DFT results

When LiZnP (F-43m) is measured, a = 5.765 Å. According to optB88-vdW, Nowotny–Juza lithium zinc phosphide has a lattice constant a of 5.747 Å.
In experiments on Zn (P63/mmc), a = 2.66, c = 4.93 Å. At the vdW-DF3-opt2 level, hexagonal close-packed zinc metal shows a lattice constant a of 2.593 Å and a lattice constant c of 5.167 Å.
Experimentally, GaTi2N (P63/mmc) has a = 3, c = 13.3 Å. According to r2SCAN+D4, GaTi$_{2}$N (#194) has a lattice constant a of 2.990 Å and a lattice constant c of 13.211 Å.
Experimentally, InRbS2 (C2/c) has a = 11.065, b = 11.064, c = 15.58 Å (single crystal, 153 K, single-crystal X-ray diffraction, on the paper's own axes). At the DFT-PBE level, InRbS$_{2}$ (#15) shows a lattice constant a of 11.315 Å and a lattice constant b of 11.315 Å.
Experimentally, ZnSnP2 (I-42d) has a = 5.65, c = 11.3 Å. At the DFT (LDA) level, chalcopyrite ZnSnP2 (I-42d) shows a lattice constant a of 5.571 Å and a lattice constant c of 11.183 Å.
When Cu3PS4 (Pmn21) is measured, a = 7.289, b = 6.334, c = 6.083 Å (single crystal, 296 K, single-crystal XRD, on the paper's own axes). According to DFT-PBEsol, Cu3PS4 (Pmn21) has a lattice constant a of 7.169 Å and a lattice constant c of 5.994 Å.
Experimentally, Cu2ZnGeS4 (I-4) has a = 5.342, c = 10.51 Å (X-ray diffraction). According to rev-vdW-DF2, kesterite CZGS (#82) has a lattice constant a of 5.332 Å and a lattice constant c of 10.581 Å.
When Ba6Ge25 (P4132) is measured, a = 14.563 Å (298 K, XRD). According to revPBE+D3, Ba6Ge25 (P4132) has a lattice constant a of 14.507 Å.
As measured, LiBaF3 (Pm-3m) has a = 3.995 Å (perovskite). According to revPBE+D3, cubic perovskite barium lithium fluoride has a lattice constant a of 4.024 Å.
Experimentally, In2HgTe4 (I-4) has a = 6.186, c = 12.37 Å (defect chalcopyrite, 298 K, structure assignment marked uncertain). At the BLYP level, defect chalcopyrite In$_{2}$HgTe$_{4}$ shows a lattice constant a of 6.634 Å and a lattice constant c of 13.068 Å.
At the revPBE+D3 level, Ag2MoI4O14 (C2/c) shows a lattice constant a of 12.480 Å, a lattice constant b of 5.801 Å, a lattice constant c of 17.498 Å and a cell angle β of 98.97 degrees.
Measurements on EuSe2 (I4/mcm) find a = 6.396, c = 7.859 Å (tetragonal, single crystal, 273 K, single-crystal X-ray diffraction). At the r2SCAN0 level, EuSe2 (I4/mcm) shows a lattice constant a of 6.413 Å and a lattice constant c of 7.868 Å.
Experimentally, Yb2Ti2O7 (Fd-3m) has a = 10.03 Å (cubic pyrochlore, 300 K, powder X-ray diffraction). At the rVV10 level, Yb2Ti2O7 (Fd-3m) shows a lattice constant a of 10.144 Å.
Measurements on TaN (Fm-3m) find a = 4.33 Å (cubic). According to PBE0, δ-TaN (Fm-3m) has a lattice constant a of 4.381 Å.
In experiments on Nb4Ba5O15 (P-3m1), a = 5.788, c = 11.778 Å (5H). According to hybrid DFT (HSE06), hexagonal perovskite Nb$_{4}$Ba$_{5}$O$_{15}$ has a lattice constant a of 5.792 Å and a lattice constant c of 11.816 Å.
In the lab, Ni3Nb (Pmmn) shows a = 4.26, b = 5.116, c = 4.565 Å (diffraction, on the paper's own axes). According to vdW-DF2, D0a Ni$_{3}$Nb has a lattice constant a of 4.365 Å, a lattice constant b of 5.239 Å and a lattice constant c of 4.658 Å.
When NdTe2 (P4/nmm) is measured, a = 4.413, c = 9.026 Å (diffraction). According to MS2, neodymium ditelluride (#129) has a lattice constant a of 4.443 Å and a lattice constant c of 9.088 Å.
As measured, Ba (Im-3m) has a = 5.02 Å (bcc). According to AM05, Ba (Im-3m) has a lattice constant a of 4.961 Å.
In experiments on YInO3 (P63cm), a = 6.26, c = 12.249 Å (hexagonal YMnO3 type). At the DFT (r2SCAN) level, h-yttrium indate shows a lattice constant a of 6.288 Å and a lattice constant c of 12.270 Å.
At the DFT (r2SCAN) level, CdK$_{3}$B$_{5}$O$_{10}$ (#14) shows a lattice constant a of 7.563 Å, a lattice constant b of 18.825 Å, a lattice constant c of 8.364 Å and a cell angle β of 120.75 degrees.
As measured, Fe3C (Pnma) has a = 5.09 Å (oP16, on the paper's own axes). According to r2SCAN+rVV10, cementite (triiron carbide) (#62) has a lattice constant a of 5.160 Å, a lattice constant b of 6.520 Å and a lattice constant c of 4.532 Å.
In the lab, Zn2CaP2 (P-3m1) shows a = 4.038, c = 6.836 Å (trigonal P-3m1 Zintl phase, powder X-ray diffraction refinement). At the r2SCAN+D3 level, Zn$_{2}$CaP$_{2}$ (#164) shows a lattice constant a of 3.989 Å and a lattice constant c of 6.756 Å.
Experiment gives Co3LuB2 (P6/mmm) a = 4.959, c = 3.035 Å (diffraction). According to B3LYP, Co$_{3}$LuB$_{2}$ (#191) has a lattice constant a of 5.056 Å and a lattice constant c of 2.933 Å.
As measured, CdGa2S4 (I-4) has a = 5.577, c = 10.08 Å (thiogallate). At the BEEF-vdW level, defect chalcopyrite cadmium gallium sulfide (#82) shows a lattice constant a of 5.674 Å and a lattice constant c of 10.400 Å.
As measured, RhSe2 (Pa-3) has a = 6.002 Å (pyrite, 66.7 at.% Se, X-ray powder diffraction). According to revPBE, pyrite-type RhSe2 (Pa-3) has a lattice constant a of 6.116 Å.
In the lab, PtGd (Pnma) shows a = 7.164, b = 4.458, c = 5.574 Å (diffraction, on the paper's own axes). At the rVV10 level, PtGd (#62) shows a lattice constant a of 7.213 Å, a lattice constant b of 4.568 Å and a lattice constant c of 5.691 Å.
In the lab, KYTe2O6 (Pnma) shows a = 13.563, b = 5.991, c = 8.56 Å (298 K, diffraction, on the paper's own axes). According to HSE06+D3, KYTe$_{2}$O$_{6}$ (#62) has a lattice constant a of 13.347 Å, a lattice constant b of 5.991 Å and a lattice constant c of 8.305 Å.
In the lab, NdB6 (Pm-3m) shows a = 4.128 Å. At the DFT-PBEsol level, NdB6 (Pm-3m) shows a lattice constant a of 4.111 Å.
In the lab, IrAs2 (P21/c) shows a = 6.055, b = 6.072, c = 6.159 Å (powder, on the paper's own axes). According to HSEsol, iridarsenite (iridium diarsenide) (#14) has a lattice constant a of 6.013 Å, a lattice constant b of 6.035 Å, a lattice constant c of 6.122 Å and a cell angle β of 113.17 degrees.
According to DFT-PBE, CuHgSe$_{2}$O$_{6}$ (#14) (remark: it relaxed far from the starting structure) has a lattice constant a of 7.520 Å, a lattice constant b of 11.925 Å, a lattice constant c of 8.041 Å and a cell angle β of 98.62 degrees.
When As4S3 (Pnma) is measured, a = 11.21, b = 9.9, c = 6.58 Å (diffraction, on the paper's own axes). At the rVV10 level, dimorphite (tetraarsenic trisulfide) shows a lattice constant a of 8.967 Å, a lattice constant b of 8.047 Å and a lattice constant c of 10.201 Å.
When LiCu3TiS4 (P-43m) is measured, a = 5.506 Å (single crystal, 293 K, single-crystal X-ray diffraction). At the vdW-DF3-opt2 level, LiCu3TiS4 (P-43m) shows a lattice constant a of 5.455 Å.